CaCo2GaSi [No. 107]
functional: r2SCAN+rVV10
calculated band gap: 0.00 eV

AlB2-type ScZn2, -1% biaxial strain in the (0001) plane
functional: HSE06 hybrid DFT
calculated band gap: 0.00 eV

B4N3P [No. 6]
functional: HSE06 hybrid DFT
calculated band gap: 1.93 eV

GeO2 [Pna21]
functional: HSE06 hybrid DFT
calculated band gap: 5.67 eV
lab value: GeO2 (rutile, P42/mnm): band gap 4.68 eV (10 K, optical absorption)

SnTi2 [No. 65]
functional: HSE06 hybrid DFT
calculated band gap: 0.00 eV

ordered Sc0.25Ga0.25Al0.5N [No. 111], -3% uniaxial strain along [001]
functional: SCAN
calculated band gap: 3.52 eV

NiPt7 [No. 225], +2% biaxial strain in the (001) plane, other dimensions held
functional: DFT (PBEsol)
calculated band gap: 0.00 eV

SrCuAl2Si [C2]
functional: HSE06 hybrid DFT
calculated band gap: 0.00 eV

Ba3MgN [No. 221]
functional: HSE06 hybrid DFT
calculated band gap: 0.00 eV

Al2Co3InIr3Sc3 [No. 44]
functional: WC
calculated band gap: 0.00 eV

Cu2LaMg [No. 225]
functional: HSE12s
calculated band gap: 0.00 eV

InTi5 [No. 189]
functional: DFT (PBEsol)
calculated band gap: 0.00 eV